Simulation summary

crystal & symmetry & case & experiment & functional & remark & result \\
\hline
cubic InP & F-43m & - & band gap 1.34 eV (298 K) & PBE0 & - & theoretical bandgap 2.0 eV \\
IrCo$_2$Ni & R-3m & - & - & PET-OMat-S (machine-learned potential) & not the ground state & average volume per atom 12 Å^3/atom \\
SrAl$_2$ZrO$_6$ & P4/mmm & - & - & DFT-PBE & - & hole effective mass (harmonic mean over directions) 0.800 m0; Voigt–Reuss–Hill shear modulus 131.8 GPa; Hill Young's modulus E$_H$ 321.6 GPa; elastic tensor component C$_{11}$ 345.0 GPa; elastic tensor component C$_{12}$ 132.9 GPa \\
Ti$_3$VO$_8$ & Cm & - & - & DFT-PBE & - & largest atomic spin magnetic moment 0.893 μB \\
Hf2RuNi & P4/mmm & - & - & DFT-PBEsol & - & average volume per atom 16 Å^3/atom \\
Mn$_2$HfTiO$_6$ & R3 & - & - & hybrid DFT (HSE06) & - & theoretical minimum direct energy gap 3.649 eV; largest atomic spin magnetic moment 4.572 μB \\
H$_2$HgSiO$_4$ & Pm & - & - & DFT-PBEsol & - & theoretical minimum direct energy gap 1.165 eV \\
BP & P-6m2 & - & BP (F-43m): volume 11.68 Å³/atom (diffraction) & rev-vdW-DF2 & - & average volume per atom 16 Å^3/atom \\
HgPbSe$_2$ & P4/mmm & - & - & DFT-PBEsol & - & min. optical phonon freq. at Γ (imag. as negative) 24.04 cm-1 \\
RbNb2O5 & Cmmm & - & - & SevenNet-0 (machine-learned potential) & - & average volume per atom 13 Å^3/atom \\
YGaAl2N4 & P3m1 & on the lattice of ScGaAl2N4 & - & DFT (r2SCAN) & - & electron band mass 0.28 m0 \\
chalcopyrite CuGaTe$_2$ & - & - & - & PET-MAD-S 1.6 (machine-learned potential) & - & average volume per atom 27 Å^3/atom \\
InAlN$_2$ & Pmc2$_1$ & - & Al0.5In0.5N (alloy, wurtzite, P63mc): optical gap 2.56 eV (film, sputtered on sapphire, degenerate n-type 10^20-10^21 cm-3, Burstein-Moss shifted) & DFT-PBE & - & theoretical minimum direct energy gap 1.265 eV \\
rhombohedral Bi & - & - & - & DFT-PBE & - & min. optical phonon freq. at Γ (imag. as negative) 74.28 cm-1 \\
VHfS2Se2 & - & sheet & - & PW91 & - & magnetization M 0.2 Bohr magnetons per atom \\
In$_6$BAs$_7$ & R3m & - & - & GFN1-xTB (tight binding) & - & min. optical phonon freq. at Γ (imag. as negative) -46.74 cm-1 \\